DFT results

delafossite silver aluminate (R-3m) by r2SCAN0 -> calculated Eg 3.9 eV [experimental value: band gap = 3.2 eV (3-layer polytype, powder, diffuse reflectance)]
rhombohedral C2 Ge2 Si3 (R3m) by HSE06 -> calculated Eg 0.0 eV
NaCaBN2 (I-4m2) by HSE06 -> calculated Eg 3.0 eV
Co2Cu2Al (I4/mmm) by r²SCAN (remark: doubtful: it relaxed to a cell whose proportions differ from the given one's by over 8%) -> calculated Eg 0.0 eV